Calculated properties

Compound	Space group	experiment	Method	Remark	Result
MoF5	C2/m	-	PBE+U	it relaxed far from the starting structure	site-resolved spin magnetic moment of Mo 0.50 Bohr magnetons
delafossite cuprous chromite	-	-	DFT-HSE06	the highest polar mode's	zone-center TO phonon frequency 692 1/cm
inverse spinel NFO	Imma	NiFe2O4 (Fd-3m): Young's modulus 180 GPa, Poisson's ratio 0.327 (polycrystal, 298 K); NiFe2O4 (trevorite, Fd-3m): shear modulus 71.3 GPa (ultrasonic)	rev-vdW-DF2	-	isotropic modulus of rigidity 60.4 GPa; E_iso 163 GPa; isotropic Poisson ratio ν 0.349
ScAg2	I4/mmm	a = 3.519, c = 8.992 Å (MoSi2 type)	SCAN	-	cell length a 3.513 Å; lattice parameter c 8.868 Å
MnP-type nickel monosilicide	Pnma	volume 12.15 Å³/atom (diffraction)	PBE0	-	atomic volume 12 Å³ per atom
Be2SiO4	R-3	refractive index 1.654 (phenacite, at 589 nm, single listed index), size of the birefringence 0.016 (phenakite, single crystal, at 589 nm)	HSE06+D3	of the electrons alone, at long wavelengths	real part of the refractive index 1.65; birefringence 0.0156
orthorhombic I	Cmce	Debye temperature 106 K (calorimetric, fitted to heat capacity curve)	HSEsol	-	Debye temperature θ_D 113 K
paramelaconite (Cu4O3)	-	Cu4O3 (tetragonal paramelaconite, I41/amd): smallest direct gap 1.65 eV (film, UV-vis transmittance and reflectance)	r2SCANh	-	computed minimum direct band gap 1.85 eV